Au [Cmcm, orthorhombic] by PET-OMAD-S (machine-learned potential) (remark: doubtful) -> Hill shear modulus 25.98 GPa, VRH-averaged elastic modulus E 73.97 GPa, energy relative to fcc 5.08 meV atom⁻¹, ν_H 0.423, isotropic aggregate V_P 3.187 km/s, isotropic aggregate V_S 1.161 km/s; vs measured: Au (Fm-3m): shear modulus 28.5 GPa (polycrystal, hard drawn), Young's modulus 78 GPa (293 K), longitudinal speed of sound 3.24 km/s (approximate); Au (fcc, Fm-3m): Poisson's ratio 0.42, transverse speed of sound 1190 m/s
Co1 Ni1 Pt2 [Cm, monoclinic] by PET-OMat-S (machine-learned potential) -> Hill shear modulus 80.67 GPa, VRH-averaged elastic modulus E 211.4 GPa, ν_H 0.310, isotropic aggregate V_P 4.318 km/s, isotropic aggregate V_S 2.264 km/s, Debye temperature derived from elastic moduli 317.4 K
rutile TiO₂ by PBEsol -> Hill shear modulus 112.1 GPa, VRH-averaged elastic modulus E 289.0 GPa, stiffness matrix element C11 278.0 GPa, stiffness matrix element C12 195.5 GPa, stiffness matrix element C13 162.1 GPa; vs measured: shear modulus 112.4 GPa (rutile, ultrasonic), Young's modulus 283 GPa (rutile, ceramic), C11 271.43 GPa (rutile, single crystal, 298 K), C12 176.6 GPa (rutile), C13 150 GPa (rutile)
HfMoN2 [P-3m1] by PET-OMat-S (machine-learned potential) -> Hill shear modulus 155.2 GPa, VRH-averaged elastic modulus E 391.5 GPa, stiffness matrix element C11 411.3 GPa, stiffness matrix element C12 114.3 GPa, stiffness matrix element C13 237.9 GPa, stiffness matrix element C33 573.9 GPa
Ni1 Ru2 [P6₃/mmc, hexagonal] by SevenNet-l3i5 (machine-learned potential) -> Hill shear modulus 80.84 GPa, VRH-averaged elastic modulus E 216.8 GPa, stiffness matrix element C11 339.2 GPa, stiffness matrix element C12 197.0 GPa, stiffness matrix element C13 129.8 GPa, stiffness matrix element C33 455.9 GPa
NaCl-type SrSe by PBE -> Hill shear modulus 27.13 GPa, VRH-averaged elastic modulus E 66.75 GPa, stiffness matrix element C11 93.33 GPa, stiffness matrix element C12 15.20 GPa, stiffness matrix element C44 21.17 GPa
gray Se by PET-MAD-S 1.6+D3(BJ) (machine-learned potential) -> Hill shear modulus 8.03 GPa, VRH-averaged elastic modulus E 19.89 GPa, stiffness matrix element C11 14.71 GPa, stiffness matrix element C12 4.55 GPa, stiffness matrix element C13 8.78 GPa, stiffness matrix element C33 68.30 GPa; vs measured: shear modulus 6.6 GPa (trigonal gray, polycrystal), Young's modulus 23.4 GPa (hexagonal, isotropic average of single-crystal elastic constants, ultrasonics), C11 18.7 GPa (hexagonal, single crystal, 300 K), C12 7.3 GPa (trigonal, single crystal, 298 K), C13 20.2 GPa (at room temperature, on a single crystal), C33 74.1 GPa
Al1 As3 Bi1 Ga3 [Amm2, orthorhombic] by PET-OMAD-S+D3(BJ) (machine-learned potential) -> Hill shear modulus 28.88 GPa, VRH-averaged elastic modulus E 74.86 GPa, ν_H 0.296, isotropic aggregate V_P 4.145 km/s, isotropic aggregate V_S 2.231 km/s, Debye temperature derived from elastic moduli 257.2 K